Simulation summary

Calculations on the Ge_Si defect in Si [R-3m, No. 166] (+1% biaxial strain in the (111) plane, 1/32 doping) with GGA-PBEsol (remark: doubtful: the k-points may have missed a band edge, or a crossing of bands) yield a calculated widest gap in the density of states around E_F of 0.437 eV and a calculated highest occupied to lowest unoccupied eigenvalue gap of 0.437 eV. In the lab, undoped Si (Fd-3m) shows a band gap of 1.1 eV (bulk).
Calculations on In6GaSb [P-6m2, No. 187] with GGA-PBE yield a lattice parameter along the a axis of 6.660 Å and a unit-cell parameter c of 5.607 Å.
Calculations on the H_i[0] defect in La2NiSi3 [P-6m2, No. 187] (24-atom supercell) with LDA yield an electronic DOS in a window of about ±0.4 eV centered on the Fermi energy of 0.655 states/eV per atom.
Calculations on a sheet of orthorhombic GeS [Pnma] (1 layer) with HSE06@PBE yield a calculated band-gap energy of 2.36 eV. Experimentally, GeS (Pnma) has a band gap of 1.6 eV (nanostructure, 60 layers, absorption edge).
Calculations on a neutral Te vacancy (site 4 of 4) in a sheet of BiSbSeTe2 (20-atom cell) with r2SCAN+D3(BJ) (remark: doubtful) yield an IP of 4.88 eV.
Calculations on a two-dimensional (2D) nanosheet of α-Hg2MoO4 (1 monolayer) with rev-vdW-DF2 yield an IP of 7.25 eV.
Calculations on the V_H[0] defect in LiH [R-3m, No. 166] (biaxially strained by -2.4% in the (111) plane, cell of 54 atoms) with GGA-PBEsol yield an avg. 1NN radial relaxation around the defect (+ outward, − inward) of 0.043 Å and a maximum host-atom displacement of 0.044 Å.
With PET-OMat-S (machine-learned potential), we obtain for CoZn [P6/mmm, No. 191] (remark: without LO-TO splitting) a highest-frequency Γ mode without LO–TO splitting of 298 cm-1.
With GGA-PBEsol, we obtain for the V_S[0] defect in ordered ZnS0.5Se0.5 [R3m, No. 160] (28-atom supercell) a calculated widest gap in the density of states around E_F of 1.682 eV and a calculated highest occupied to lowest unoccupied eigenvalue gap of 1.682 eV.
Calculations on a sheet of GeI2 with r²SCAN yield an E_vac − E_CBM of 3.52 eV.
With GGA-PBEsol, we obtain for the (001) surface of MoFe2B4 [Immm] (12.5 Å film) a mean nearest-neighbour distance of 1.933 Å, a height difference between the highest and lowest nuclei in the film of 10.79 Å and a smallest interatomic separation of 1.777 Å.
With GGA-PBE, we obtain for the (10-10) surface of wurtzite GaP [P63mc] (10.1 Å film) a surface energy per unit area of 0.64 J m⁻². Experimentally, GaP (zinc-blende, F-43m) has a surface energy of 1.9 J/m² ((110) face).
With GGA-PBEsol, we obtain for the V_Al[0] defect (site 2 of 2) in MnZnAl4Te8 [P1, No. 1] (28-atom cell, μ_i = μ_i(pure element)) a ΔE_f of 2.50 eV.
With r2SCAN+rVV10, we obtain for the ZrWTi2C4(11-20) surface [R-3m, No. 166] (6.2 Å thick film) a work function of 3.66 eV.
With SevenNet-l3i5+D3(BJ) (machine-learned potential), we obtain for a two-dimensional (2D) nanosheet of As2Se3 [C2/m, No. 12] (3-layer stack) a cleaving energy of 0.44 J m⁻².
Calculations on the Ga_As[0] defect in WZ GaAs (36-atom supercell, As-rich conditions) with GGA-PBEsol yield a ΔE_f of 2.52 eV.
With GGA-PBEsol, we obtain for Be2Zn4TeS2Se3 [Cm, No. 8] a formation enthalpy of -0.65 eV atom⁻¹.
Calculations on the Ti_Sc defect in YScInN3 [P3m1, No. 156] (1/4 substitution) with GGA-PBEsol yield a substitution energy E_sub of 1.09 eV.
Calculations on a neutral Pb vacancy (next to 5 S and 1 Se) in Pb2Sn4S3Se3 [Pm] (24-atom cell) with revTPSS yield a calculated highest occupied to lowest unoccupied eigenvalue gap of 0.192 eV.
With r2SCAN+D3(BJ)-ATM, we obtain for Mo4S3Se2Te3 [Cm] a calculated widest gap in the density of states around E_F of 0.716 eV and a calculated highest occupied to lowest unoccupied eigenvalue gap of 0.716 eV.
Calculations on the In2NP(11-20) surface [R3m, No. 160] (3.8 Å thick film) with GGA-PBEsol yield an IP of 5.45 eV.
Calculations on a two-dimensional (2D) nanosheet of In3Se2S [Cm, No. 8] (2-layer stack) with PBE+D3(BJ) yield a cleaving energy of 0.32 J m⁻².
With PBE+D3(BJ), we obtain for a two-dimensional (2D) nanosheet of BiSbSe2Te [R3m, No. 160] (1 monolayer) a formation enthalpy of -0.17 eV atom⁻¹.
With PBE+D3(BJ), we obtain for the P_S defect (site 3 of 3) in SnSSe [P3m1, No. 156] (1/12 substitution) a substitution energy E_sub of 1.99 eV.